Simulation summary

* HgI6K2Sn (P4/mmm): PBE calculated density 4.179 g/cm³, mean nearest-neighbour (NN) spacing 3.248 angstrom, a-axis length 6.100 angstrom, c 12.38 angstrom, avg. NN distance at the I site (2 neighbors) 3.065 angstrom
* zinc oxide, under uniaxial strain of -1% in the [11-20] direction: PET-MAD-S 1.6 (machine-learned potential) volume 11.8 Å³ per atom; vs experiment: unstrained ZnO (P63mc): volume 11.80 Å³/atom (diffraction)
* ordered Hf0.75Ti0.25Ge (Cmmm): AM05 electronic DOS in a window of about ±0.2 eV centered on the Fermi energy 0.280 states/eV per atom
* wurtzite InP (P63mc): GFN1-xTB (tight binding) bulk modulus B_0 68 GPa; vs experiment: InP (F-43m): bulk modulus 72.9 GPa
* Cu3SbSe4 (I-42m), (001) in-plane biaxial strain of +3%: PET-OMAD-S (machine-learned potential) ΔE vs. the undeformed cell 6.582 meV/atom, mean in-plane stress σ_∥ (positive = tensile) 1.625 GPa
* wurtzite AlSb (P63mc), -1.5% biaxial strain in the (0001) plane: PBE+D3(BJ) volume 28.6 Å³ per atom; vs experiment: unstrained AlSb (F-43m): volume 28.86 Å³/atom (diffraction)
* GeBiSbTe4 (R-3m), -1% uniaxial strain along [1-100]: LDA effective mass of electrons 0.10 m₀
* KAgBr2 (P-3m1): rSCAN effective mass of electrons 0.32 m₀
* ScAlO3 (R32): optB86b-vdW (remark: doubtful: it includes the strain energy of another functional's geometry) formation energy -3.46 eV atom⁻¹
* Li4H4SeSO10 (P1), +1% uniaxial strain along [100], other dimensions held: PBEsol theoretical lowest direct band-gap energy E_dir 4.273 eV
* zirconium germanate (I-4m2): HSE06@PBE theoretical energy band gap 4.62 eV
* Au3InSn4 (P-3m1): LDA formation energy -0.07 eV atom⁻¹
* MnO9P3Rb (R3): r2SCAN max. atomic spin moment m_s 4.600 Bohr magnetons
* Pb2S6ScTa (C2/m), under uniaxial strain of +0.5% in the [100] direction: PBE theoretical lowest direct band-gap energy E_dir 0.737 eV
* CsGaO2 (Fd-3m), under 15 GPa: mBJ theoretical energy band gap 5.86 eV
* tetragonal rutile tin dioxide, (001) in-plane biaxial strain of +1.2%: rigid-ion Morse (force field) (remark: without LO-TO splitting) ω_max(Γ) 830 1/cm; vs experiment: unstrained SnO2 (rutile (cassiterite), P42/mnm): highest zone-centre phonon 773 cm⁻¹ (Raman)
* Cr3MnSi4 (R3), -0.8% biaxial strain in the (0001) plane: PBE (remark: doubtful) net magnetic moment μ 0.31 μ_B/atom
* GaAl2N3 (P3m1): PBE (remark: doubtful) harmonic average of the effective mass of holes over crystal directions 0.556 m₀
* HfTiSbP (P-6m2), P3m1 order with 5% unlike pairs: WC (remark: doubtful: it includes the strain energy of another functional's geometry) formation energy -1.01 eV atom⁻¹
* BiIn2SbTe6, 2D sheet: PBE a-axis length 4.335 angstrom, cell length b 7.475 angstrom, mean nearest-neighbour (NN) spacing 2.997 angstrom, geometric thickness (center to center of the outermost atoms) 7.317 angstrom, shortest Sb–neighbor distance in the first coordination shell 2.964 angstrom, longest Sb bond length in the first coordination shell 3.259 angstrom
* AlAs6Ga3In2 (P31m), under +1.5% shear between [11-20] and [0001]: CHGNet 0.3.0+D3(BJ) (machine-learned potential) ΔE vs. the undeformed cell 0.024 meV/atom, τ_shear 0.070 GPa
* Co4Ni3Cu (Pmmm), +3% uniaxial strain along [010]: optB86b-vdW net magnetic moment μ 1.05 μ_B/atom
* Mo3S5Te, 2D sheet, in-plane strain: +1%, biaxial: PBE effective mass of electrons 0.47 m₀
* Hf3S4Se2 (P-3m1): LDA (remark: doubtful: the gap is so narrow that the bands may be crossed or inverted) theoretical lowest direct band-gap energy E_dir 0.921 eV